First-principles data

Calculations on B2 CoFe with PET-OMat-S (machine-learned potential) yield a volume of 11 Å³/atom. When it is measured, the volume is 11.66 Å³/atom (diffraction). Calculations on tetragonal Hf2Ti2GeSi [P4mm, #99] with PBEsol yield a volume of 17 Å³/atom. With PBEsol, we obtain for triclinic Zn3CdAs4O14 [P1, #1] a volume of 12 Å³/atom. Calculations on orthorhombic YGe3 [Cmcm, #63] with r2SCAN yield a volume of 21 Å³/atom. With r2SCAN, we obtain for Ba3As2Bi [P-62m] a volume of 40 Å³/atom. Calculations on orthorhombic ZrGe [Cmcm, #63] (+3% equibiaxial strain in (001)) with HSE06 yield a volume of 19 Å³/atom. With rVV10, we obtain for orthorhombic SbF3 [Ama2, #40] (P = 2 GPa) (remark: doubtful: it relaxed to a cell whose proportions differ from the given one's by over 8%) a volume of 14 Å³/atom. In experiments on SbF3 (Ama2) at ambient pressure, the volume is 16.76 Å³/atom (diffraction). With BLYP, we obtain for tetragonal MnGaSi [I4/mmm, #139] (+2% equibiaxial strain in (001)) a volume of 15 Å³/atom.